Formula  Space group  System  Theory  Result  experiment
Cs4ZnGa2SnTe8  P2  -  DFT (r2SCAN)  mass per unit volume 4.56 g/cm3; E_hull (compound itself excluded from the hull) 18 meV atom⁻¹; atomisation energy per atom 2.80 eV/atom  -
CuCd2GaSe4  I-42m  -  DFT (r2SCAN)  magnetic moment 0.00 μ_B/atom  -
silver antimony telluride  R3m  -  hybrid DFT (HSE06)  calculated band gap 0.67 eV  AgSbTe2 (alloy, Fm-3m): band gap 0.3 eV (optical reflectance)
Ba3MgGeN4 (111)  Pnna  -  DFT (r2SCAN)  surface energy per unit area 0.82 J/m2  -
Ta5CuGe3  P63/mcm  element: Ge  a learned potential, harmonic, on a structure that the potential relaxed and DFT didn't  lowest Γ-point optical phonon frequency from a machine-learned potential (negative if imaginary) 68 1/cm; maximum phonon frequency at Γ from a machine-learned interatomic potential (no NAC) 255 1/cm; MLIP-predicted frequency of the softest cell-doubling mode (negative for an unstable mode) 52 1/cm; imaginary soft-mode frequency from an ML potential (most negative value, 0 if none) 0 1/cm; MLIP maximum phonon frequency 259 1/cm; mean phonon frequency ⟨ω⟩ (MLIP) 162 1/cm  -
Bi2Ti2O7  P212121  -  r²SCAN+U  incompressibility 123 GPa  -
ZrNb2Be2Ge2  Immm  -  DFT (PBEsol)  volume 14.5 Å^3/atom  -
Ga3Ir4As3S6  R3  -  DFT (r2SCAN)  magnetic moment 0.00 μ_B/atom  -
Pb2HfGeO6  R3m  -  r²SCAN with the gap of HSE06, with independent particles  film extinction coefficient at 532 nm 0.00; refractive index n of the film at 532 nm 2.44  -
LiAlSi7As2  C2/m  -  DFT (r2SCAN)  incompressibility 66 GPa  -
ScHfB4 (101)  Immm  -  DFT (PBEsol)  surface energy per unit area 3.54 J/m2  -
ZnPtO3  R3c  -  DFT (r2SCAN)  volume 10.6 Å^3/atom  -